Simulation summary

At the MACE-MPA-0 (machine-learned potential) level, FePdS2 (space group P-6m2) shows a volume of 15.4 Å3/atom.

According to SCAN+rVV10, RhCs2F5 (space group P4/mmm, No. 123) has a largest single-site spin moment (m_max) of 0.000 μ_B.

At the PBEsol+DMFT level, Ru3MnHf2 (space group R-3m, No. 166) shows a largest persistent d-electron local moment in the paramagnet of 2.006 μ_B and a largest instantaneous d-shell magnetic moment of 2.731 μ_B.

According to SevenNet-0 (machine-learned potential), TiNi4Al5 (space group P4/mmm) (+2% biaxial strain in the (001) plane) has a strain energy of 2.980 meV/atom and an average in-plane stress (tensile positive) of 1.912 GPa.

According to LDA, PdCu2In2 (space group R-3m) has an electronic DOS in a window of about ±0.2 eV centered on the Fermi energy of 0.253 states/eV per atom.

According to PBEsol, InFe2N (space group P6_3/mmc, No. 194) has a C13 of 110.3 GPa, a C33 of 278.9 GPa, a C44 of 69.85 GPa, a largest single-site spin moment (m_max) of 0.845 μ_B, a ν_VRH of 0.305 and a polycrystalline longitudinal sound velocity of 5.842 km/s.

At the r2SCAN level, manganese(III) sulfide (space group R-3c, No. 167) (-1.5% biaxial strain in (0001), no Poisson relaxation) shows an electronic DOS in a window of about ±0.2 eV centered on the Fermi energy of 0.416 states/eV per atom and a largest single-site spin moment (m_max) of 2.747 μ_B.

According to vdW-DF-cx, AlPb2Mn5 (space group I4/mmm, No. 139) has a net magnetic moment μ of 1.64 μB per atom.

According to r2SCAN, dicobalt boride (space group I4/mcm, No. 140) (pressurized to 2.5 GPa) has a volume of 8.5 Å3/atom. Experiment gives Co2B (I4/mcm) at ambient pressure a volume of 8.85 Å³/atom (diffraction).

According to r2SCAN, CrTiAs (space group P-62m, No. 189) has an electronic DOS in a window of about ±0.2 eV centered on the Fermi energy of 0.586 states/eV per atom.

According to HISS+SOC, Ba3GeAlSn2 (space group Imm2) has a volume of 34.8 Å3/atom.

According to r2SCAN, Zn6S3SeTe2 (space group Cm, No. 8) (remark: doubtful: it includes the strain energy of another functional's geometry) has a formation enthalpy of -0.76 eV/atom.